## LaCu2Ga2 [P4/nmm], on the lattice of SrCu2Ga2
MACE-MPA-0 (machine-learned potential) results
shear modulus (Hill average): 28.90 GPa
Young's modulus (Hill average): 75.33 GPa
elastic constant C11: 108.5 GPa
elastic constant C12: 25.06 GPa
elastic constant C13: 54.75 GPa
elastic constant C33: 89.98 GPa

## Sc4SiGeO10 [I-4m2], +4.5% shear strain between [110] and [001]
DFT (r2SCAN) results
calculated smallest direct gap: 3.301 eV

## orthorhombic Pb3SnS2Se2 [#25]
HSEsol results
calculated smallest direct gap: 0.291 eV

## beta-trisilicon tetranitride [#176], uniaxial strain ∥ [0001]: -0.8%
DFT (PBEsol) results
mean transverse strain: 0.155 %

## hexagonal U2Zr [#191]
DFT (r2SCAN) results
density of states within about 0.2 eV of the Fermi level: 1.845 states/eV per atom
mean Fermi velocity: 2.095 10⁵ m/s

## monoclinic Co4Ge [#15]
PET-OMat-S (machine-learned potential) results
volume: 11.4 Å³/atom

## RbAgRuCl6 [P312]
DFT (r2SCAN) results
density: 3.102 g/cm³
mean distance to the nearest neighbour: 2.481 Å
lattice constant a: 6.654 Å
lattice constant c: 7.080 Å
mean distance from the Rb site to its 6 nearest neighbours: 3.278 Å

## corundum-type Mg4Ta2O9 [#165], -2% isotropic strain within the (11-20) plane
SevenNet-l3i5 (machine-learned potential) results
volume: 10.8 Å³/atom
expt.: unstrained Mg4Ta2O9 (P-3c1): volume = 10.82 Å³/atom (diffraction)